{"compound": "HfCdMg2", "space_group": "#123", "method": "HSE", "density of states within about 0.2 eV of the Fermi level [states/eV per atom]": 0.480, "mean Fermi velocity [10⁵ m/s]": 5.951, "elastic constant C11 [GPa]": 83.71, "elastic constant C12 [GPa]": 84.42, "elastic constant C13 [GPa]": 42.05, "elastic constant C33 [GPa]": 105.7}
{"compound": "La2RhIn8", "space_group": "#123", "method": "GGA-PBEsol", "volume [Å³/atom]": 24.4, "experiment": "volume = 24.77 Å³/atom (293 K, diffraction)"}
{"compound": "CoC4N2H4Br2", "space_group": "#65", "system": "in the CoC4N2H4Cl2 lattice", "method": "rVV10", "computed band gap [eV]": 0.00}
{"compound": "TiSn3S8", "space_group": "P3m1", "system": "+1% uniaxial strain along [1-100]", "method": "rev-vdW-DF2", "energy relative to the unstrained cell [meV/atom]": 0.736, "uniaxial stress, positive in tension [GPa]": 1.135}
{"compound": "Ag3TeSe3Br", "space_group": "#160", "method": "GGA-PBEsol", "mean electron effective mass [m_e]": 0.15}
{"compound": "Mo3Co2NiSi3", "space_group": "#156", "system": "+2% axial strain in the [1-100] direction", "method": "HSE", "computed band gap [eV]": 0.00}
{"compound": "CrPd5Te", "space_group": "#123", "method": "PBEsol+DMFT", "largest lasting moment of a d shell in the paramagnet [μB]": 4.432, "largest instantaneous moment of a d shell [μB]": 4.505}
{"compound": "BaSr2ZnSb2O", "space_group": "#107", "method": "MACE-MPA-0 (machine-learned potential)", "remark": "without LO-TO splitting", "highest zone-center phonon frequency [cm-1]": 318}
{"compound": "MnAuF6", "space_group": "#148", "method": "MACE-MPA-0 (machine-learned potential)", "remark": "doubtful: it relaxed to a cell whose proportions differ from the given one's by over 8%", "lowest optical phonon at the zone centre (negative if imaginary) [cm⁻¹]": -258.4}
{"compound": "NbMo", "space_group": "#12", "method": "GGA-PBEsol", "volume [Å³/atom]": 16.3}
{"compound": "LiTaS3", "space_group": "#62", "system": "ε_biax = +3% in the (010) plane", "method": "AM05", "mean electron effective mass [m_e]": 0.94}
{"compound": "InNi2Al", "space_group": "#123", "method": "r2SCAN+rVV10", "density of states within about 0.2 eV of the Fermi level [states/eV per atom]": 0.439, "mean Fermi velocity [10⁵ m/s]": 6.514}
{"compound": "BaCaBiBr", "space_group": "#166", "system": "-4.5% axial strain in the [1-100] direction", "method": "LDA (VWN)", "computed band gap [eV]": 1.57}
{"compound": "Y4SeS2", "space_group": "R-3m", "method": "MACE-MPA-0 (machine-learned potential)", "shear modulus (Hill average) [GPa]": 37.92, "Young's modulus (Hill average) [GPa]": 96.10, "elastic constant C11 [GPa]": 122.6, "elastic constant C12 [GPa]": 34.40, "elastic constant C13 [GPa]": 48.92, "elastic constant C33 [GPa]": 109.0}
{"compound": "C4H12Br4FeAs", "space_group": "F-43m", "method": "rVV10", "mean electron effective mass [m_e]": 8.38}
{"compound": "InAl5P3Sb3", "space_group": "#156", "method": "GGA-PBEsol", "formation energy [eV/atom]": -0.21}
{"compound": "tantalum diselenide", "space_group": "#166", "system": "+1.6% biaxial strain in (0001), no Poisson relaxation", "method": "rev-vdW-DF2", "computed band gap [eV]": 0.00, "experiment": "unstrained TaSe2 (P63/mmc): band gap = 0 eV (a metal, no gap)"}
{"compound": "LaCmBr3Cl3", "space_group": "#174", "system": "+3% axial strain in the [11-20] direction", "method": "HSE", "net magnetic moment [μB/atom]": 0.88}
{"compound": "Zr2Ni2Cu", "space_group": "#15", "method": "r2SCAN+rVV10", "remark": "doubtful: it includes the strain energy of another functional's geometry", "formation energy [eV/atom]": -0.33}
{"compound": "Cu3Fe2Co", "space_group": "#6", "system": "at 2 gigapascals", "method": "EAM (force field)", "volume [Å³/atom]": 11.8}
{"compound": "Mg6SnAl", "space_group": "#123", "system": "ε_biax = +1.5% in the (100) plane", "method": "HSE", "computed band gap [eV]": 0.00}
{"compound": "CrRh2Ni9", "space_group": "P4/mmm", "method": "GGA-PBEsol", "bulk modulus [GPa]": 237}
{"compound": "Pb7SnS6Se2", "space_group": "C2/m", "system": "-0.5% biaxial strain in the (100) plane", "method": "SOGGA", "remark": "doubtful: the gap is so narrow that the bands may be crossed or inverted", "computed smallest direct gap [eV]": 0.093}
{"compound": "La6Mn2InGaS14", "space_group": "#143", "system": "spin-paired calculation", "method": "HSE", "volume [Å³/atom]": 22.7}